Simulation summary

formula & space group & theory & remark & highest optical phonon frequency at Γ [cm⁻¹] & expt. \\
\hline
rubidium calcium niobate (RbCa$_2$Nb$_3$O$_{10}$) & P4/mmm & r²SCAN & without LO-TO splitting & 938 & - \\
bismuth magnesium manganese oxide (Bi$_2$MgMnO$_6$) & R3 & r2SCAN+U & without LO-TO splitting & 682 & - \\
Cu3PSe2S2 & Pmn21 & r²SCAN & without LO-TO splitting & 429 & - \\
Bi$_2$Te$_4$O$_{11}$ & C2/c & r2SCANh & without LO-TO splitting & 790 & - \\
Mg$_5$Te$_4$S & I$\bar{4}$m2 & r2SCAN+rVV10 & without LO-TO splitting & 318 & - \\
Cu2CdSiSe2S2 & C2 & r²SCAN & without LO-TO splitting & 486 & - \\
MoO(PO$_4$) & Cc & r2SCAN+U & without LO-TO splitting & 1144 & - \\
sodium mercury iodide (Na$_2$HgI$_4$) & I$\bar{4}$2m & r2SCAN+rVV10 & without LO-TO splitting & 166 & - \\
reidite (zirconium orthosilicate) & - & r²SCAN & without LO-TO splitting & 890 & highest zone-centre phonon 887 cm⁻¹ (298 K, Raman) \\
tin(IV) sulfide (SnS$_2$) & Fd$\bar{3}$m & r2SCAN+rVV10 & without LO-TO splitting & 325 & SnS2 (P-3m1): highest zone-centre phonon 339 cm⁻¹ (single crystal, room-temperature far-infrared reflectivity) \\
MgTe$_2$O$_5$ & Pbcn & r²SCAN & without LO-TO splitting & 816 & - \\
calcium zirconium oxide (CaZrO$_3$) & R3c & r²SCAN & without LO-TO splitting & 769 & - \\
K4GeSe4 & Pnma & r2SCAN+rVV10 & without LO-TO splitting & 295 & - \\
zinc hafnium oxide (Zn$_2$HfO$_4$) & P4$_1$22 & HSE06 & without LO-TO splitting & 692 & - \\
brownmillerite-type Sr$_2$In$_2$O$_5$ & - & r²SCAN & without LO-TO splitting & 687 & - \\
barium metaniobate (BaNb$_2$O$_6$) & Pbam & r2SCANh & without LO-TO splitting & 854 & - \\
gadolinium yttrium oxide (Gd$_3$YO$_6$) & Ia$\bar{3}$ & r²SCAN & without LO-TO splitting & 571 & - \\
terbium indium sulfide (Tb$_3$In$_5$S$_{12}$) & P2$_1$/m & HSE06 & without LO-TO splitting & 370 & - \\
pseudobrookite-type Sc$_2$TiO$_5$ & - & r2SCANh & without LO-TO splitting & 794 & - \\
Na$_2$Zn$_2$Si$_2$O$_7$ & Ama2 & r2SCANh & without LO-TO splitting & 1038 & - \\
Cu$_2$CdSiTeSe$_3$ & Cm & r²SCAN & without LO-TO splitting & 393 & - \\
chromium oxide (Cr$_8$O$_{21}$) & P1 & r²SCAN & without LO-TO splitting & 1089 & - \\
ZnNiFe4O8 & F-43m & r2SCAN+U & without LO-TO splitting & 664 & - \\
barium trimolybdate (BaMo$_3$O$_{10}$) & P2$_1$/c & r2SCAN+U & without LO-TO splitting & 1001 & - \\